monoclinic Pt8AgAu (space group #10) | DFT-HSE06 | formation energy per atom: -0.01 eV per atom
rhombohedral V2AlC (space group #160) | DFT (LDA) (remark: doubtful: it includes the strain energy of another functional's geometry) | formation energy per atom: -0.56 eV per atom [measured: V2AlC (P63/mmc): formation enthalpy = -188 kJ/mol, or -0.488 eV per atom (give or take 0.037, at 298 K, from a reaction's equilibrium temperature)]
Pt2IBr2Cl3 (space group Cc) | PET-OMat-S+D3(BJ) (machine-learned potential) | formation energy per atom: -0.56 eV per atom
monoclinic In2Ga2Se3Te (space group #6) | rVV10 | formation energy per atom: -0.44 eV per atom
monoclinic Pd4Cu3In2 (space group #12) | PET-MAD-S 1.6 (machine-learned potential) | formation energy per atom: -0.34 eV per atom
Ca4Ag2CN (space group Amm2) | PET-MAD-S 1.6 (machine-learned potential) | formation energy per atom: -0.25 eV per atom
rhombohedral Ba2Sr2IrS6 (space group #155) | LAK | formation energy per atom: -1.79 eV per atom
rhombohedral Sc3Zr2N4 (space group #166) | DFT-PBEsol | formation energy per atom: -1.84 eV per atom
cubic Cu3S2Cl2 (space group #199) | MACE-MPA-0 (machine-learned potential) | formation energy per atom: -0.28 eV per atom
orthorhombic ScZr2P (space group #63) | DFT-r2SCAN | formation energy per atom: -0.90 eV per atom
monoclinic YNbSe4 (space group #15) | r2SCAN-L (remark: doubtful: it includes the strain energy of another functional's geometry) | formation energy per atom: -1.24 eV per atom
trigonal CsNaLi4Bi2 (space group #156) | DFT-HSE06 | formation energy per atom: -0.54 eV per atom